Calculated properties

[DFT-HSE06] Ba2InN (Cmcm, No. 63): computed energy gap = 0.0 eV
[DD-RSH-CAM with spin-orbit coupling] cubic Ag3PO4: computed energy gap = 3.1 eV
[DFT-HSE06] Cs2ZnCl4 (P21/m, No. 11): computed energy gap = 6.0 eV
[DFT-r2SCAN] Ba5Cl2F8 (R3m, No. 160): computed energy gap = 5.6 eV
[r²SCAN+rVV10] BeTiN2 (P-3m1): computed energy gap = 1.0 eV
[DFT-HSE06] skutterudite RhAs3: computed energy gap = 0.1 eV
[DFT-HSE06] LaOI (P4/nmm, No. 129): computed energy gap = 4.6 eV; vs experiment: band gap 4.82 eV (powder, diffuse reflectance)
[DFT-HSE06] YCuTe2 (P63mc, No. 186): computed energy gap = 1.1 eV; vs experiment: YCuTe2 (low-temperature trigonal, P-3m1): band gap 0.6 eV (ceramic)
[DFT-PBEsol] CaThSc2Si2 (P4/nmm): computed energy gap = 0.0 eV
[DFT-HSE06] thenardite-type Cd2SiO4: computed energy gap = 3.2 eV
[DFT-HSE06] TlSbO2 (I-4, No. 82): computed energy gap = 2.0 eV
[DFT-HSE06] chalcopyrite ZnSnP2: computed energy gap = 1.7 eV; vs experiment: band gap 1.66 eV (chalcopyrite, at Γ)